Simulation summary

Within MACE-MPA-0+D3(BJ) (machine-learned potential), Al₂Ga₂GeO₈ (space group C2/m) (uniaxial [001] strain of +2%) is found to have an energy relative to the unstrained cell of 3.347 meV/atom and a uniaxial stress, positive in tension of 5.215 GPa.
NiCo₂Fe₃ (space group P3̄m1) was studied in SevenNet-0 (machine-learned potential), where its lowest optical phonon at the zone centre (negative if imaginary) equals 90.86 cm⁻¹.
PdMn₁₂Nd₆Li₄ (space group Im3̄m) was studied in DFT (PBE), where its lattice constant a equals 9.682 Å.
Within r2SCAN meta-GGA, PbSrNb2O6 (space group P4/mmm) (+2.4% biaxial strain in the (001) plane, other dimensions held) is found to have a density of states within about 0.2 eV of the Fermi level of 0.324 states/eV per atom and a mean in-plane stress, positive in tension of 9.531 GPa.
Within DFT (PBEsol), an isolated sheet of MoWS₆ (remark: doubtful) is found to have a work function of 5.39 eV.
Within BLYP, Mo₂GeSi₃ (space group Amm2) is found to have a lowest optical phonon at the zone centre (negative if imaginary) of 160.5 cm⁻¹.
Within DFT (PBE), TiSiO4 (space group I41md) (+0.75% biaxial strain in the (100) plane) is found to have a lattice constant c of 5.789 Å, a density of 4.096 g/cm³, a mean distance to the nearest neighbour of 1.809 Å, a shortest distance from O to its first shell of neighbours of 1.754 Å, a longest distance from O to its first shell of neighbours of 1.999 Å and a strain normal to the (100) plane of -0.351 %.
wurtzite InN (space group P6₃mc) was studied in PET-OMAD-S (machine-learned potential), where its volume equals 15.5 Å³ per atom. Measurements on it find a volume of 15.39 Å³/atom (diffraction).
B3 BeS (uniaxial [001] strain of +1.5%) was studied in r2SCAN meta-GGA, where its density equals 2.342 g/cm³, its mean distance to the nearest neighbour equals 2.115 Å, its shortest distance from Be to its first shell of neighbours equals 2.115 Å, its longest distance from Be to its first shell of neighbours equals 2.115 Å and its mean transverse strain equals -0.408 %. Measurements on unstrained BeS (ZnS type, F-43m) find a density of 2.36 g/cm³.
Within DFT-LDA, NiPdSi₂ (space group Pmn2₁) is found to have a volume of 13.0 Å³ per atom.
Within SevenNet-0 (machine-learned potential), Ga₂InSb₃ (space group Cm) (Cm ordered phase, 50% dissimilar pairs) is found to have an energy relative to the Cm order with 44% unlike pairs of -2.026 meV/atom.
Within GFN1-xTB (tight binding), NbTi₇N₈ (space group C2/m) is found to have a volume of 8.6 Å³ per atom.
Within MACE-MPA-0 (machine-learned potential), HfZrN2 (space group P4/nmm) is found to have a lowest optical phonon at the zone centre (negative if imaginary) of 88.51 cm⁻¹.
Within DFT-LDA, IrW₃Ti₄Si₈ (space group Pm) is found to have a volume of 13.9 Å³ per atom.
Sn₂Mn (space group I4/mcm) was studied in DFT-LDA (remark: doubtful: it includes the strain energy of another functional's geometry), where its formation energy equals 0.02 eV per atom. As measured, it has a formation enthalpy of -27.4 kJ/mol, or -0.0947 eV/atom (tetragonal, 298 K).
SnMoO4 (space group Cmmm) was studied in DFT (PBE), where its magnetic moment equals 0.32 μB per atom.
Within CHGNet 0.3.0 (machine-learned potential), ZnHgCdS₃ (space group P3m1) is found to have a volume of 24.4 Å³ per atom.
Ti₃SiO₄ (space group Imm2) was studied in vdW-DF-cx, where its density of states within about 0.2 eV of the Fermi level equals 0.372 states/eV per atom.
Ge₄STe₃ (space group Pm) (ε_biax = +4.5% in the (010) plane) was studied in HSE06 hybrid DFT (remark: doubtful: the cells may differ in a second way, such as a distortion that only some of them made, so their differences needn't come from the stated change), where its theoretical smallest direct gap equals 0.715 eV.
Within DFT (PBEsol), SnSi₄Ge₅ (space group Imm2) (ε_biax = -1% in the (001) plane) is found to have a volume of 22.2 Å³ per atom.
Ge₆SeTe₅ (space group Cm) (ε_biax = -1% in the (001) plane) was studied in r2SCAN meta-GGA, where its hole mass (harmonic mean over directions) equals 0.196 m_e, its energy relative to the unstrained cell equals 1.033 meV/atom and its mean in-plane stress, positive in tension equals -0.552 GPa.
Within DFT-LDA, ZrSn2S6 (space group P-3m1) (at 3 GPa) is found to have a theoretical smallest direct gap of 1.185 eV.
Mg₃Al₃InSc₂O₁₂ (space group Cm) (ε_biax = +1% in the (001) plane) was studied in r2SCAN meta-GGA, where its lattice constant a equals 5.696 Å, its lattice constant b equals 9.865 Å, its lattice constant c equals 8.456 Å, its density equals 3.949 g/cm³, its mean distance to the nearest neighbour equals 1.932 Å and its shortest distance from O to its first shell of neighbours equals 1.835 Å.
Ge₂SSe (space group Amm2) was studied in rVV10 (remark: doubtful), where its hole mass (harmonic mean over directions) equals 0.147 m_e.